formula  space group  case  theory  remark  result  observed
AgCdAlTe3  C2221  -  a search for surface states (r²SCAN+rVV10)  may differ on a face or cut of like energy  calculated combined extension of occupied and unoccupied surface states into the gap 0.00 eV; calculated energy by which filled surface states extend into the bandgap 0.00 eV; calculated extent of unoccupied surface states into the band gap 0.00 eV  -
Sr4Hf3GeO12  P-1  (100) surface  r2SCAN  -  E_surf 1.42 J/m2  -
GdFeO3-type TbTiO3  -  -  r2SCAN  4f moments left out  magnetization M 0.20 Bohr magnetons per atom  -
Na2GeSe3  P21/c  -  HSE06  -  E_form -0.86 eV/atom  -
SrZnOSe  P63mc  -  r²SCAN+rVV10  -  shear modulus of elasticity 32 GPa; E 82 GPa  -
Ni  Fm-3m  -  PBEsol  -  mean surface energy of the equilibrium morphology 2.468 J/m2; flatness of the crystal's equilibrium form 1; Wulff shape elongation 1; equilibrium crystal shape (ECS) sphericity Ψ 0.94; formation energy of a 5 nm nanoparticle 0.205 eV/atom  mean surface energy 2.28 J/m²
Y3BiO6  R-3  -  r²SCANh  -  average volume per atom 15.5 Å³ per atom  -
Co21Sn2B6  Fm-3m  dilute Ga solute  r2SCAN  -  solution enthalpy ΔH_sol of gallium -0.46 eV; enthalpy of dissolution per Ga atom at saturation -0.08 eV; misfit volume of Ga 2.2 Å^3  -
Zr2CdSn3  Pmma  no spin  r2SCAN  -  density ρ 7.99 g/cm3; cohesive energy Ec 4.09 eV/atom; density of states at the Fermi level 0.438 per eV per atom  -
Li9BaPd3  C2/m  (001) surface  r2SCAN  on the second side of (001), next to Li and Pd  dissociative adsorption barrier of gas-phase H2 (r2SCAN) 0.218 eV; dissociative chemisorption energy of H2 with fragments on neighbouring sites at the r²SCAN level -1.11 eV; transition-state energy ETS for dissociative adsorption of H2 (r²SCAN) 0.22 eV  -
AgAsSe  Pnma  -  r²SCAN+rVV10  -  E_form -0.06 eV/atom  -
Cu3TiSe4  P-43m  (111) surface  r2SCAN  -  E_surf 0.51 J/m2  -
CuGeSbTe  R3m  (0001) surface  r²SCAN+rVV10  -  E_surf 0.43 J/m2  -
ZrPt6Sn  P4/mmm  -  r²SCAN+rVV10  -  E_form -0.77 eV/atom  -
VS4I  C2/c  -  r2SCAN  -  E_form -0.53 eV/atom  -
Fe2TiO5  C2/c  -  r2SCAN  -  average volume per atom 10.4 Å³ per atom  volume 10.43 Å³/atom (diffraction)